cubic ZrOsTe in F-43m by r²SCAN -> bulk modulus K 161 GPa
CsYCoO4 in R-3 by r²SCAN+U -> ΔH_f -2.12 eV atom⁻¹
orthorhombic VOBr₂ in Ama2 by r²SCAN+U -> maximum spin polarization of the current over all directions 0.0 %, max. AM spin splitting 0.00 eV, average altermagnetic spin splitting 0.000 eV, energy by which the lowest altermagnetic ordering is favored over its best non-AM competitor -0.2 meV per magnetic atom
cubic TlF in Fm-3m by r²SCAN+rVV10 -> mean atomic volume 20.9 Å^3/atom [experimental value: TlF (Pma2): volume 21.63 Å³/atom (diffraction)]